At the DFT-r2SCAN level, I substituting for Se in clausthalite (lead(II) selenide) (1 in 16) shows a length of lattice vector a of 6.219 Å, a mean dopant-site bond length (CN = 6) of 3.295 Å and a change in cell volume per atom of 1.832 %. According to PBE+D3(BJ), hexagonal tantalum diselenide (space group P6₃/mmc, No. 194) has a density of states within about 0.2 eV of the Fermi energy of 0.817 states/eV per atom. According to r²SCAN+rVV10, Sn at a substitutional site in elemental silver (1 in 27) (remark: doubtful: it includes the strain energy of another functional's geometry) has an energy of substitution of -0.19 eV. According to DFT (LDA), a (010)-oriented surface of M'-type yttrium tantalate (16.6 Å film) (remark: doubtful: it includes the strain energy of another functional's geometry) has a surface formation energy of 0.96 J m⁻². At the DFT-PBEsol level, a (112̄0)-oriented surface of rhombohedral HfZrRu₂Sb₂ (space group R3m, No. 160) (4.4 Å film) shows a density of states within about 0.2 eV of the Fermi energy of 0.910 states/eV per atom. At the WC level, a (110)-oriented surface of fcc titanium (5.7 Å film) shows a WF of 2.68 eV. Experiment gives Ti (P63/mmc) a work function of 4.3 eV (approximate value). At the PW91 level, a (110)-oriented surface of tetragonal Fe₂RhCo (space group P4/mmm, No. 123) (4.1 Å film) shows a WF of 4.52 eV. At the DFT (LDA) level, wurtzite CdS (space group P63mc) shows an average volume per atom of 24.2 Å^3/atom. When it is measured, the volume is 25.12 Å³/atom (diffraction). According to EAM (force field), triclinic TiWMo₂Al₁₂ (space group P1̄, No. 2) has a compression modulus of 63 GPa. At the DFT-PBEsol level, cubic Mn₃Fe (space group Pm3̄m, No. 221) shows an average volume per atom of 10.2 Å^3/atom. At the PBE+D3(BJ) level, a (0001)-oriented surface of beta-silicon nitride (space group P6₃/m, No. 176) (4.4 Å film) shows an E_vac − E_CBM of 4.60 eV. In the lab, Si3N4 (amorphous) shows an electron affinity of 2.1 eV. At the DFT-PBEsol level, a (100)-oriented surface of tetragonal hafnium dioxide (9.0 Å film) (remark: doubtful: it includes the strain energy of another functional's geometry) shows a surface formation energy of 1.63 J m⁻². According to DFT-PBEsol, a (112̄0)-oriented surface of rhombohedral SnZnSeTe (space group R3m, No. 160) (6.1 Å film) has a surface formation energy of 0.38 J m⁻². At the MACE-MPA-0+D3(BJ) (machine-learned potential) level, a (110)-oriented surface of indium(III) antimonide (14.1 Å film) shows a surface formation energy of 0.58 J m⁻². According to DFT-PBEsol, a (001) film of CsI (about 8 Å thick, with K for the outermost Cs) has an ionization potential of 5.72 eV. At the MS2 level, Ga substituting for Zn (next to 4 S) in rhombohedral MgZn₃S₃Se (space group R3m, No. 160) (1 in 12) (remark: doubtful: the moment doesn't fit the electron count, so bands are partly filled on this k-mesh) shows a net spin magnetic moment per cell of 0.631 μB and a largest local magnetic moment (spin contribution) of 0.189 μB. According to PET-OMat-S (machine-learned potential), orthorhombic CoRu₂Si₆ (space group Immm, No. 71) has an average volume per atom of 14.2 Å^3/atom. At the DFT-PBEsol level, a slab model of the (100) surface of TaW (about 10 Å thick, with Mo for the outermost Ta) shows a WF of 4.11 eV. At the DFT-PBE level, a neutral Fe-on-Co antisite defect (14-fold site) in tetragonal Fe₂Co₃ (space group I4/mmm, No. 139) (25-atom cell, Fe-rich) shows a defect formation enthalpy ΔHf of -0.11 eV. At the DFT-PBEsol level, hexagonal AlVC₂ (space group P6₃mc, No. 186) shows a lowest ω_opt(Γ) (< 0 if imaginary) of 116.7 1/cm. At the DFT-r2SCAN level, Si6Sn5Ge (space group Cm) shows a me* of 0.26 m_0. According to DFT-PBE, a (0001)-oriented surface of hcp nickel (space group P6₃/mmc, No. 194) (10.2 Å film) has a density of states within about 0.2 eV of the Fermi energy of 2.033 states/eV per atom, a near-EF spin polarization of -83.02 % and a largest local magnetic moment (spin contribution) of 0.711 μB. According to DFT-PBE, a (100)-oriented surface of orthorhombic RuNi₃ (space group Pmmn, No. 59) (8.2 Å film) (remark: doubtful: it includes the strain energy of another functional's geometry) has a surface formation energy of 1.93 J m⁻². At the DFT-PBE level, rhombohedral TiAl₃O₆ (space group R3, No. 146) shows a largest local magnetic moment (spin contribution) of 0.854 μB. At the PBE+U level, rhombohedral Ti₂AlGaO₆ (space group R3, No. 146) shows a total magnetic moment per atom of 0.20 μB/atom. According to r²SCAN+D3(BJ), a 2D slab of 2H-niobium diselenide (2 layers) has an energy of cleavage of 0.48 J m⁻². At the PET-OMat-S (machine-learned potential) level, Se substituting for Cl in hexagonal TaAsCl (space group P6̄m2, No. 187) (1 in 8) (remark: doubtful: it includes the strain energy of another functional's geometry) shows an energy of substitution of -0.11 eV. At the DFT-PBE level, trigonal CdHgSTe (space group P3m1, No. 156) (remark: doubtful: it includes the strain energy of another functional's geometry) shows a heat of formation of -0.23 eV per atom. According to DFT-PBEsol, a neutral Si-site vacancy (site 8 of 8) in monoclinic GeSi₂ (space group Cm, No. 8) (36-atom cell) has an average nearest-neighbor outward relaxation at the defect site of -0.214 Å and a maximum host-atom displacement of 0.346 Å. At the DFT-PBE level, the (110) surface of FeCoB (space group Fmmm) (7.1 Å film) shows a WF of 4.22 eV. According to PET-OMat-S (machine-learned potential), tetragonal Hf₅CN₄ (space group I4/m, No. 87) has an average volume per atom of 11.9 Å^3/atom. At the DFT-PBE level, tetragonal Hf₂SnSiO₈ (space group I4̄m2, No. 119) (remark: doubtful) shows an orientationally averaged effective hole mass (harmonic average) of 3.907 m_0.